Simulation summary

compound; symmetry; case; method; remark; result; measured
Ag2O3; Fdd2; Pb substituting for Ag, 1 in 12; DFT (r2SCAN); -; "computed widest gap in the density of states around EF 0.600 eV; computed ε(lowest unoccupied) − ε(highest occupied) 0.000 eV"; -
wolframite-type MoMgO4; -; Zr(Mg) defect, 1/4 substitution; DSH; doubtful; computed widest gap in the density of states around EF 2.176 eV; undoped MoMgO4 (C2/m): band gap = 4.97 eV (single crystal, optical absorption edge)